With DD-r2SCAN, we obtain for Mg replacing Si (Mg_Si) in beta-trisilicon tetranitride (total magnetic moment 2 μB for q = 0 and 1 μB for q = -1) a configuration coordinate displacement ΔQ for the 0/-1 transition of 1.12 amu^½ Å and a maximum ionic displacement between the 0 and -1 charge states of 0.10 Å.
Calculations on interstitial O (O_i) diffusion in rhodium aluminide (Pm-3m) with RPBE on rescaled r2SCAN geometries (remark: not checked against measurements) yield an Em (3D diffusion, without ZPE) of 0.32 eV and a migration energy Em for three-dimensional diffusion including r2SCAN ZPE of 0.31 eV.
With ωB97M-V//ωB97X-D3(BJ), we obtain for the gas-phase dissociative electron attachment e⁻ + Sb(SiMe3) → Sb⁻ + SiMe3 (remark: not checked against measurements) a 0 K thermochemical threshold energy of 1.33 eV.
Calculations on slip on (001) with slip vector [010] in palladium monosilicide (Pnma) (glide-plane interlayer distance 0.88 Å, b the shortest and c the longest cell axis) with LDA on r2SCAN geometries (remark: not checked against measurements) yield an unstable stacking fault energy γ_usf with relaxation only normal to the slip plane of 1496 mJ/m².
With harmonic transition-state theory on rev-vdW-DF2, we obtain for the reaction CHOH* → CH* + OH* on Al-terminated Al3Ta(110) (remark: this method missed its lab check on barriers) a log10 of the forward rate constant in s⁻¹ at 200 °C of 12.8, a log10 of the forward rate constant in s⁻¹ at 300 °C of 12.9, a log10 of the forward rate constant in s⁻¹ at 400 °C of 12.9 and a base-10 logarithm of the per-site reverse rate constant in s⁻¹ at 300 °C and unit coverages of -3.4.
With r2SCAN, we obtain for a Ga atom (bonded to 4 O; 3.60 Å from the defect) at interstitial H (charge -1; as H on metal; nearest metals Ga at 1.6 Å, In at 1.9 Å, Ga at 2.7 Å, Zn at 3.1 Å and Ga at 3.2 Å) in amorphous In-Ga-Zn oxide (In:Ga:Zn = 2:2:1) (remark: not checked against measurements; a learned potential made the glass; usually not the lowest form at this charge; without the cell's charged background, about 0.2 eV higher per unit of positive charge; with the core hole its sign may differ) a ΔEB(Ga 1s, initial state) with respect to the pristine-film Ga average of -0.40 eV and an initial-state ΔBE(Ga 1s) vs. the same atom without the defect of -0.06 eV.
With B3LYP-D4/C-PCM with no outer waters, we obtain for [In(C2H6O7P2)(H2O)4]⁺ dissolved in water (octahedral, singlet, ligand bound by 2 phosphoryl O, protonated at alcohol O and phosphoryl O ×2; ligand, in any protonation state: 1-hydroxyethane-1,1-diphosphonate) a shortest bond length from In to the ligand's phosphoryl O of 2.158 Å, a longest bond length from In to the ligand's phosphoryl O of 2.163 Å, a shortest In–OH2 bond length of 2.206 Å and a longest In–water bond distance of 2.211 Å.
Calculations on Cl atom loss from gaseous SnCl3(OCH2CF3) to form SnCl2(OCH2CF3) with ωB97M-V//ωB97X-D3(BJ) (remark: not checked against measurements) yield an energy required to break the bond at T = 0 K of 3.54 eV.
With G0W0 from r2SCAN + r2SCAN relaxation energies, we obtain for Cu replacing Hf (Cu_Hf) in monoclinic hafnium(IV) oxide (P21/c) (remark: less sure for a partly filled d or f shell; the host's gap may be too narrow; not converged with the cell's size; not checked against measurements) a trap level Et − Ev (2+/+) of 0.40 eV and a trap level Et − Ev (2−/3−) of 4.86 eV.
Calculations on the reaction HfCl4 → HfCl3* + Cl* at a full inhibitor layer of hexanethiol (bound by HexSH → C6H13S* + ½ H2; 6.1 per nm²), less one molecule per cell, on pristine W(110) (simulation cell cross-section 1.48 nm²) with optB88-vdW//r2SCAN+rVV10 (remark: not checked against measurements; from a constrained structure, not a true saddle; the inhibitors move aside, over an unknown barrier; the reference layer relaxed to a lower form; the top may be a constrained point on the way into the layer) yield an ETS − E(separated reactants) of 1.03 eV and a shift of the transition-state energy by the inhibitor, inhibited less uninhibited surface, each at its best site of 3.48 eV.
With optB86b-vdW, we obtain for an antiparallel bilayer of PtSe2 on ZrS2 in AbC CbA stacking (stacking written from the bottom layer up, anion sites capitalized, lattice mismatch fully accommodated by strain) (remark: not checked against measurements; sensitive to the choice of valence shells) a stacking energy ΔE_stack relative to the AbC AcB registry of 77.16 meV per unit cell and an interlayer gap Δz between the interfacial atomic planes of 3.548 Å.
With r2SCAN+rVV10, we obtain for a freestanding rutile-type SnO2 (P42/mnm) nanosheet with (101) faces and a thickness of 6 cation layers (double-sided HCl adsorption, 1 per side per 27 Å² cell) (remark: not checked against measurements) a longitudinal surface stress along the 4.75 Å edge of the surface cell (negative if compressive) of -0.14 N/m, a surface stress perpendicular to the 4.75 Å cell edge (tensile positive) of 0.98 N/m and a magnitude of the surface stress fxy (x along the 4.75 Å cell edge) of 1.30 N/m.
With optB88-vdW//r2SCAN+rVV10, we obtain for a full inhibitor layer of hexamethyldisilazane (bound by SiMe3(NHSiMe3) → SiC3H10N* + SiC3H9*) on pristine Mo(110) (1.54 nm² surface unit cell, packing density 1.3 molecules/nm²) (remark: r2SCAN+rVV10 missed its lab check on layers' densities and losses) a total reaction energy of the layer divided by its number of molecules of -2.27 eV and a re-adsorption reaction energy of the least strongly bound molecule of -2.32 eV.
With r2SCAN, we obtain for an O atom (bonded to 2 In, 1 Ga and 1 Zn; 2.41 Å from the defect) at an O vacancy (charge +2; the missing O was bonded to 2 In and 2 Zn; nearest metals In at 2.0 Å, Zn at 2.2 Å, Zn at 2.3 Å, Ga at 3.4 Å and Ga at 3.8 Å) in underdense amorphous InGaZnO4 of density 5.24 g/cm³ (remark: not checked against measurements; a learned potential made the glass; includes a lasting rearrangement of the glass; without the cell's charged background, about 0.2 eV higher per unit of positive charge; with the core hole its sign may differ) a ΔEB(O 1s, initial state) with respect to the pristine-film O average of 0.33 eV and an initial-state ΔBE(O 1s) vs. the same atom without the defect of 0.46 eV.
With rev-vdW-DF2//r2SCAN+rVV10, we obtain for the reaction Ru(CO)3(dmbd·H)* + H2 → RuH(CO)3* + dmbd·H2 on amorphous Ta2O5 with 4.7 OH per nm², carrying the product of O-H* + Ru(dmbd)(CO)3 → O-Ru(CO)3(dmbd·H)* (simulation cell cross-section 1.27 nm²) (remark: not checked against measurements; a higher saddle may lie on the way; one patch of a glass that a learned potential made; the precursor's own reaction is doubtful; the slab has a lower form) a transition-state energy relative to the adsorbed state of 0.85 eV and an ETS − E(separated reactants) of 0.74 eV.
Calculations on a substrate-free ZrO2 film with a thickness of 6 cation layers, cut parallel to the (001) plane of the polar Pca21 crystal (polar axis ∥ c, biaxial strain ε = -1.5%, uncapped, P+ and P− faces as in the as-cut film) with r2SCAN+rVV10 (remark: not checked against measurements; the film left that phase as it relaxed, and what it became depends on the search) yield a cation layer 1 effective coordination number (layers numbered from the +P face) of 4.6, a cation layer 2 effective coordination number (layers numbered from the +P face) of 5.7, a cation layer 3 effective coordination number (layers numbered from the +P face) of 6.1, a cation layer 4 effective coordination number (layers numbered from the +P face) of 6.1, a cation layer 5 effective coordination number (layers numbered from the +P face) of 5.7 and a cation layer 6 effective coordination number (layers numbered from the +P face) of 4.6.
With PBE0-D3(BJ)//ωB97X-D3(BJ), we obtain for the gas-phase dissociative electron attachment e⁻ + NiH(acac) → Ni(acac)⁻ + H (acac: acetylacetonato) (remark: not checked against measurements) a 0 K thermochemical threshold energy of 1.97 eV.
With r2SCAN+rVV10//rev-vdW-DF2, we obtain for the dissociation step SiBrCH3(a) → CH3(a) + SiBr(a) on the Si-terminated C49-TiSi2(021) slab (bulk cell with a < c < b) (remark: not checked against measurements) a ΔE_rxn (species adsorbed separately) of -0.49 eV.
With r2SCAN-D4//PBE0-D3(BJ), we obtain for the gas-phase reaction Bi(OMe)3 + NH3 → Bi(NH2)(OMe)2 + MeOH (remark: not checked against measurements; the saddle lies below the separated products; the barrier from the reactants' complex may be much higher) a ΔH^‡ at 298 K for one step, referenced to isolated reactants of 20.9 kJ mol⁻¹.
Calculations on the aqueous-phase hydrolysis of the Y-O linkage by water in the Y(OH)F(H2O)-OY(OH)2(H2O) cluster representing Y2O3 (neat H₂O, hydrolytic route, 3 added explicit H₂O) with ωB97M-V/C-PCM//B3LYP-D4 (remark: this method missed its lab check; the change with temperature is unreliable; the metal has fewer neighbors than in many solids, so may react far more easily than its film; the metal may hold too few waters; ωB97M-V's barriers on metals are below measured ones; forms with a further bridge, which can be much lower, were left out) yield a log10 of the Eyring rate constant per bond (s⁻¹) in pure water at 80 °C of 2.7 and a log10 of the Eyring rate constant per bond (s⁻¹) in pure water at 160 °C of 4.3.
Calculations on the reaction C2H4* → 2 CH2* on Al-terminated θ-CuAl2(001) with harmonic transition-state theory on optB88-vdW//rev-vdW-DF2 (remark: the same calculation in rev-vdW-DF2 missed its lab check on barriers; the surface itself rearranges) yield a log10 of the forward rate constant in s⁻¹ at 200 °C of -3.9, a log10 of the forward rate constant in s⁻¹ at 300 °C of -0.9, a log10 of the forward rate constant in s⁻¹ at 400 °C of 1.2, a base-10 logarithm of the per-site reverse rate constant in s⁻¹ at 300 °C and unit coverages of -7.6 and a log10 of the reactive sticking coefficient at 300 °C of -7.1.
Calculations on NH3 on Ru(10-15) with rev-vdW-DF2 yield an adsorption zero-point energy difference, adsorbed minus free state of 0.1 eV, a net adsorbate charge (Bader partitioning of the electron density) of 0.14 e, a work-function difference between the surface with and without the adsorbate, one adsorbate per 1.35 nm² of -0.61 eV and a highest adsorbate normal-mode frequency (harmonic approximation) of 3440 1/cm.
Calculations on the band of the antisymmetric Hf-N stretch of N bonded to two C and Hf (mixed with the rock of CH3 bonded to N; 2 modes per cell) at the reacting site after the step Ge-H* + Hf(NMe2)4 → Ge-Hf(NMe2)3* + HNMe2 on Ge(100)-(2×1)-H phase with all dimers doubly occupied as H–Ge–Ge–H (supercell cross-section 1.3 nm²) with r2SCAN+rVV10 (remark: the product may have lower forms) yield a mean bond distance of the stretching bonds of 2.003 Å, a Cartesian force constant of the bonded pair projected onto the bond axis of 20.5 eV/Å² and a portion of the band attributable to the stated motion of 45 %.
Calculations on the removal of one surface atom as AlH(g) on initially unpassivated aluminum (111) surface with hydrogen adsorbed to an areal density of 7.3 atoms/nm² (0.83 nm^2 surface supercell) with RPBE//r2SCAN+rVV10 (remark: not checked against measurements; a rebuilt layer, which a real surface needn't reach; an upper bound) yield a removal energy of the most easily removed site found, with surface species providing any ligands of 3.09 eV.
With ωB97X-D3(BJ), we obtain for gaseous Al(CH3)Cl2 a permanent electric dipole moment (μ) of 2.13 D.
With DD-RSH-CAM, we obtain for Ta in an interstitial position (Ta_i) in trigonal tellurium (remark: an unsure finite-size correction; a lower state may be missing; spin-orbit coupling matters here, and is left out; less sure for a partly filled d or f shell; a charge may not be stable; this method missed its lab check) a trap level Et − Ev (0/−) of 0.38 eV and a trap depth Ec − Et (0/−) of 0.06 eV.
Calculations on an O atom (bonded to 2 Ga and 1 Zn; 3.84 Å from the defect) at interstitial H (charge -1; as H on metal; nearest metals Zn at 1.6 Å, Ga at 1.8 Å, Ga at 2.7 Å, Ga at 3.4 Å and Ga at 3.4 Å) in amorphous In-Ga-Zn oxide (In:Ga:Zn = 1:4:1) with LAK on r2SCAN geometries (remark: such values missed their lab check; a learned potential made the glass; usually not the lowest form at this charge) yield a nuclear quadrupole coupling constant C_Q of ¹⁷O of 4.83 MHz.
With rev-vdW-DF2, we obtain for Ni(CH2CHCH2)(CH2CCH2)(ads) → Ni(CH2CHCH2)(ads) + CH2CCH2(ads) on NiSi2(111) with Si termination (remark: this method puts whole depositions too far uphill) a ΔE_rxn (species adsorbed separately) of -0.61 eV.
With HSE06, we obtain for Hf on Al's site in GaAl7N8 (Cm) (an ordered alloy, on the 4b site with 4 N neighbours at a mean 1.89 Å) a nearest-neighbour Hf–N distance, charge state +1 of 2.02 Å, a displacement of Hf from the lattice site in charge state +1 of 0.06 Å, a nearest-neighbour Hf–N distance, charge state 0 of 2.03 Å, a displacement of Hf from the lattice site in charge state 0 of 0.16 Å, a nearest-neighbour Hf–N distance, charge state -2 of 2.01 Å and a displacement of Hf from the lattice site in charge state -2 of 0.40 Å.
Calculations on the first transition state in the aqueous cleavage of the Si-O bond of Si(OH)F2-OSiH3 (a cluster model of SiO2) by acid hydrolysis with H3O⁺ (3 further explicit waters, etchant at 1 mol/L, associative path; at this point: Si-O forms) with B3LYP-D4/C-PCM yield a Si(central)–O(leaving) bond length of 1.606 Å, a magnitude of the imaginary frequency ν‡ of 156 1/cm, a forming Si–O bond distance of 2.261 Å and a ∠(incoming group···central atom–leaving group) of 84 deg.
Calculations on AlOs (Pm-3m) with r2SCAN+rVV10 on rescaled r2SCAN geometries yield a formation energy of -0.46 eV per atom. Experiment gives it a formation enthalpy of -77 kJ/mol (powder, direct synthesis calorimetry).
With PBEsol, we obtain for wurtzite AlN co-doped with Zn (4.17% of cation sites) and Hf (4.17% of cation sites) (zero stress, single Al44Zn2Hf2N48 SQS, homogeneous polarization switching via the nonpolar h-BN-like phase) (remark: the same calculation in r2SCAN+rVV10 missed its lab check; real films switch at far lower fields) a theoretical intrinsic coercivity from the steepest slope of the polarization-reversal path, forward of 24.2 MV/cm and an ideal coercive field from the steepest point of the switching energy profile, backward of 24.1 MV/cm.